At the PET-OMat-S+D3(BJ) (machine-learned potential) level, triclinic C<sub>8</sub>H<sub>12</sub>Cl<sub>4</sub>N<sub>4</sub>O<sub>2</sub>V<sub>2</sub> in #2 (at 1 GPa) shows a volume of 12.1 Å³ per atom. When C8H12Cl4N4O2V2 (P-1) at ambient pressure is measured, the volume is 13.76 Å³/atom (120 K, diffraction).
At the SevenNet-l3i5 (machine-learned potential) level, rhombohedral In<sub>2</sub>MnBa<sub>2</sub>O<sub>6</sub> in #166 shows a volume of 18.6 Å³ per atom.
At the EAM (force field) level, orthorhombic Ti<sub>2</sub>W<sub>3</sub>Ta<sub>3</sub> in #71 (at 4 GPa) shows a volume of 16.7 Å³ per atom.
At the DFT (PBEsol) level, tetragonal ZrBa<sub>2</sub>O<sub>2</sub>Se<sub>2</sub> in #139 shows a volume of 21.7 Å³ per atom.